Simulation summary

Formula; Symmetry; Case; Functional; Remark; Result; measured
yttrium scandium carbide Y3ScC2; R-3m, rhombohedral; -; HSE12s; -; bulk modulus 73 GPa; -
2H-copper aluminum dioxide; -; -; PET-OMat-S (machine-learned potential); -; volume 10.2 Å³/atom; volume = 9.99 Å³/atom (diffraction)
molybdenum diphosphide (MoP2); Cmc2_1, orthorhombic; [001]–[010] shear strain: +2.25%; r2SCAN; doubtful; "electron-phonon coupling constant λ 0.178; electrons' mean free path at 300 K 16.25 nm"; -
Hf3S2Se3Te; P3m1, trigonal; biaxial ε∥ = -0.8%, (0001) plane; rVV10; -; calculated band gap 0.00 eV; -